Calculated properties

[PET-OMat-S (machine-learned potential)] ordered Hg0.5Cd0.5S [P3m1, trigonal]: C44 = 14.43 GPa
[PBE] WC-type CrC [P-6m2], -3% biaxial strain in the (0001) plane: density of states within about 0.2 eV of the Fermi energy = 0.291 states/eV per atom, average electron speed at the Fermi level = 3.907 10⁵ m/s, strain energy E_s = 33.28 meV/atom, mean in-plane normal stress in the tension-positive convention = -22.36 GPa
[PBE] CoAsP3 [C2/c, monoclinic]: calculated gap between occupied and unoccupied bands at the sampled k-points (may overestimate the band gap, reported as 0 below 0.1 eV) = 0.00 eV
[rigid-ion Morse (force field)] tetragonal BaTiO3, (001) in-plane biaxial strain of -3.6% (remark: doubtful: it relaxed to a cell whose proportions differ from the given one's by over 8%): atomic volume = 12 Å3/atom [measured: unstrained BaTiO3 (P4mm): volume = 12.81 Å³/atom (298 K, diffraction)]
[r2SCAN] L12 LaSn3 [Pm-3m]: E_f = -0.6 eV per atom [measured: formation enthalpy = -253 kJ/mol (AuCu3 type, 298 K, calorimetry)]
[r2SCAN] TaReSi [Ima2, orthorhombic], ε_biax = +1.5% in the (100) plane, all other strains zero: density of states within about 0.4 eV of the Fermi energy = 0.430 states/eV per atom, strain energy E_s = 12.88 meV/atom, mean in-plane normal stress in the tension-positive convention = 8.869 GPa
[MACE-MPA-0+D3(BJ) (machine-learned potential)] CaSO4 [F-43m, cubic], uniaxial strain ∥ [001]: -0.5%: strain energy E_s = 0.013 meV/atom, uniaxial normal stress (compression negative) = -0.035 GPa
[PBEsol] BaCdAs2O7 [P-1, triclinic], (001) in-plane biaxial strain of +1.5%: strain energy E_s = 2.257 meV/atom, mean in-plane normal stress in the tension-positive convention = 1.774 GPa